compound	symmetry	experiment	theory	remark	result
YAu2	I4/mmm, #139	formation enthalpy -253.8 kJ/mol (high-temperature direct synthesis calorimetry)	HSE	-	enthalpy of formation -0.88 eV/atom
rubidium iron molybdate	P-3m1, #164	-	revPBE	the highest polar mode's	transverse optical phonon frequency at the Γ point 915 cm⁻¹